formula & space group & case & observed & functional & remark & result \\
\hline
Ag2 Ge1 Hg1 S3 Se1 & Cm, No. 8 & neutral sulfur vacancy (VS) & - & r2SCAN+rVV10 & - & change of the net moment by a vacancy 0.00 μB \\
Ge2 N2 O1 & Cmc2$_{1}$, No. 36 & - & - & DD-r2SCANH with spin-orbit coupling & - & calculated band gap 5.56 eV \\
Li2 O4 Pb1 Sr1 & I$\bar{4}$2m, No. 121 & - & - & DFT (r2SCAN) & - & calculated band gap 2.09 eV \\
BaTi$_{4}$O$_{9}$ (BT4) & Pmmn, No. 59 & (001) surface & - & DFT (r2SCAN) & - & adsorption energy of H2O by the try's functional -0.86 eV \\
In1 Nb5 & C2/m, No. 12 & (100) surface & - & DFT (r2SCAN) & - & surface energy 2.21 J/m² \\
Ga5 W2 & P4/mbm, No. 127 & - & - & DFT (r2SCAN) & - & volume 15.9 Å³ per atom \\
Cu3 In1 O6 & R$\bar{3}$m, No. 166 & - & - & r2SCAN+rVV10 & - & calculated band gap 0.56 eV \\
BaNd2ZnO5 & I4/mcm & - & - & hybrid DFT (HSE06) & without spin-orbit coupling & least vertical distance from the electrons' band to the next, near its edge, in HSE06, up to 5 eV 0.99 eV \\
Hg1 Mg1 S1 Se1 & R3m, No. 160 & - & - & r2SCAN+rVV10 & - & bulk modulus 55 GPa \\
WO$_{3}$ (tungstia) & P2$_{1}$/c, No. 14 & start: r²SCAN & WO3 (phase not stated): band gap = 2.6 eV (direct) & GW (G₀W₀@r2SCAN) & - & calculated band gap 3.29 eV \\
S3 Sc4 Si1 & I4/mmm, No. 139 & boron in an interstitial position (B$_\text{i}$) & - & DFT (r2SCAN) & - & binding energy of one added B atom -2.92 eV; volume that one added B atom takes up 10.3 Å³; change of the cell's net moment with one B atom added 0.00 μB \\
Al1 Nb1 Ni1 & Amm2, No. 38 & (011) surface & - & DFT (r2SCAN) & - & surface energy 2.42 J/m² \\
Nd2MgNi2 & P4/mbm & - & - & DFT (r2SCAN) & - & volume 21.7 Å³ per atom \\
B2 NiAl & Pm-3m & (221) surface, no spin & NiAl (Pm-3m): work function = 4.8 eV (single crystal, (110) face) & DFT (r2SCAN) & - & work function 4.61 eV \\
C2 Si1 Ta4 & Cmcm, No. 63 & (130) surface & - & DFT (r2SCAN) & - & adsorption energy of F by r2SCAN -1.818 eV \\
In1 Mg2 N4 Sb1 & Pmn2$_{1}$, No. 31 & - & - & DFT (r2SCAN) & - & volume 13.9 Å³ per atom \\
rutile niobium(IV) oxide & - & - & NbO2 (I41/a): volume = 11.71 Å³/atom (diffraction) & DFT (r2SCAN) & - & volume 11.8 Å³ per atom \\
Ag8 Nb4 O24 Sb1 Ta3 & I4/mmm, No. 139 & (103) surface & - & DFT (r2SCAN) & perhaps lowered by a distortion & surface energy 1.18 J/m² \\
Ca2 Ga1 Ge1 N1 & P2$_{1}$/m, No. 11 & - & - & DFT (r2SCAN) & - & density 3.89 g/cm³; energy above competing phases -25 meV/atom; cohesive energy 3.98 eV/atom \\
Pt2 Se3 Tl1 & P$\bar{3}$m1, No. 164 & - & - & the study of doping limits (r2SCAN+rVV10, against HSE06's band edges) & - & n-type doping limit below the conduction-band bottom -0.31 eV; p-type doping limit above the valence-band top -1.00 eV \\
Hg7 Nb1 Te16 Tl16 & P1, No. 1 & - & - & r2SCAN+rVV10 & - & density 8.48 g/cm³; energy above competing phases 55 meV/atom; cohesive energy 2.49 eV/atom \\
HfMoMn & Imma & - & - & DFT (r2SCAN) & - & calculated band gap 0.00 eV \\
Fe8Al2Si & C2/m & - & - & DFT-PBEsol & - & formation energy -0.23 eV per atom \\
Mg3 O2 Sc9 & P$\bar{3}$m1, No. 164 & (10$\bar{1}$1) surface & - & DFT (r2SCAN) & - & adsorption energy of whole H2 in r2SCAN -0.31 eV \\
Lu8 O24 Sc1 Y7 & P$\bar{3}$m1, No. 164 & (11$\bar{2}$2) surface & - & DFT (r2SCAN) & - & surface energy 1.49 J/m² \\
Bi1 O2 Rb1 & C2/c, No. 15 & neutral oxygen vacancy (VO) & - & DFT (r2SCAN) & - & change of the net moment by a vacancy 0.00 μB \\
Hf1 N1 Zr4 & C2/c, No. 15 & (100) surface & - & DFT (r2SCAN) & - & adsorption energy of whole H2O in r2SCAN -1.24 eV \\
Ba1 O11 Ta2 V2 & R$\bar{3}$m, No. 166 & - & - & r2SCAN+U & - & formation energy -2.96 eV per atom \\
ZrTaC2 & R-3m & (10-14) surface & - & DFT (r2SCAN) & - & adsorption energy of whole NH3 in r2SCAN -0.85 eV \\
Pt12 Si5 & I4/m, No. 87 & (110) surface & - & DFT (r2SCAN) & - & surface energy 1.28 J/m² \\
Ca2 F7 K3 & I4/mmm, No. 139 & (001) surface & - & r2SCAN+rVV10 & - & surface energy 0.37 J/m² \\
ordered Mg$_{0.4}$Hg$_{0.6}$Se & I$\bar{4}$m2, No. 119 & - & - & r2SCAN+rVV10 & - & calculated band gap 0.60 eV \\